Simulation summary

SrAl<sub>2</sub>Te<sub>4</sub> (strontium aluminum telluride) [I422] by DFT-HSE06 → calculated band gap 2.15 eV
SrPtH<sub>4</sub> (strontium platinum hydride) [C2/c] by DD-RSH-CAM with spin-orbit coupling → calculated band gap 3.90 eV
Sc2TcBe [Fm-3m] by DFT-r2SCAN → calculated band gap 0.00 eV
GeSe [Cmcm] by rev-vdW-DF2 → calculated band gap 0.11 eV [expt.: GeSe (orthorhombic distorted rocksalt, Pnma): band gap 1.1 eV]
ZrCrSbO<sub>6</sub> [P-31c] by r²SCAN+U → calculated band gap 2.79 eV
K<sub>2</sub>NiH<sub>4</sub> (potassium nickel hydride) [I4/mmm] by DFT-HSE06 → calculated band gap 3.07 eV
Tl2Sr2O5 [Cmc21] by DFT-HSE06 → calculated band gap 2.19 eV
Al<sub>2</sub>CaGeO<sub>6</sub> [P2<sub>1</sub>/c] by DFT-HSE06 → calculated band gap 5.61 eV
GaRb<sub>2</sub>CsOS<sub>2</sub> [P2<sub>1</sub>/c] by DD-r²SCANH with spin-orbit coupling → calculated band gap 5.13 eV
ordered Ga<sub>0.25</sub>Al<sub>0.75</sub>N [P3m1] by DD-RSH-CAM with spin-orbit coupling → calculated band gap 5.50 eV [expt.: Ga0.25Al0.75N (alloy, wurtzite, P63mc): band gap 5.25 eV (film, 300 K, deep-UV photoluminescence)]
BiNOF<sub>6</sub> [P-1] by r²SCAN+rVV10 → calculated band gap 3.29 eV
ReIrSi3 [Pbcn] by DFT-HSE06 → calculated band gap 1.10 eV
YRhB<sub>2</sub>O<sub>6</sub> [R-3] by DFT-HSE06 → calculated band gap 3.83 eV
MgSc<sub>4</sub>P<sub>4</sub>S [I4/mmm] by DFT-r2SCAN → calculated band gap 0.00 eV
Zr<sub>4</sub>Sc<sub>6</sub>MgLiN<sub>12</sub> [Fmm2] by DFT-r2SCAN → calculated band gap 0.00 eV
SrMg2P2 [P-3m1] by DD-RSH-CAM with spin-orbit coupling → calculated band gap 2.35 eV
intermetallic Mo<sub>2</sub>Tc [I4/mmm], without spin polarization by DFT-r2SCAN → calculated band gap 0.00 eV
Ni<sub>3</sub>MnO<sub>6</sub> (nickel manganese oxide) [P-1] by r²SCANh → calculated band gap 1.77 eV
ordered Cd<sub>0.375</sub>Zn<sub>0.625</sub>Br<sub>2</sub> [P2<sub>1</sub>/m] by DFT-HSE06 → calculated band gap 4.17 eV
TcTe<sub>2</sub> (technetium telluride) [C2/m] by vdW-DF-cx → calculated band gap 0.00 eV
BaSr<sub>2</sub>V<sub>2</sub>O<sub>8</sub> (barium strontium vanadium oxide) [R-3m] by DFT-HSE06 → calculated band gap 5.33 eV
Si<sub>2</sub>Te<sub>3</sub> [C2/c] by DFT-HSE06 → calculated band gap 2.41 eV [expt.: Si2Te3 (P-31c): band gap 2.2 eV]
LaNbO4 [P21] by DD-r²SCANH with spin-orbit coupling → calculated band gap 5.12 eV [expt.: LaNbO4 (C2/c): optical gap 4.35 eV (from a fit that allows for excitons, at an unstated temperature, by diffuse reflectance, on a powder)]
cristobalite-type PON [I2<sub>1</sub>2<sub>1</sub>2<sub>1</sub>] by DFT-HSE06 → calculated band gap 6.81 eV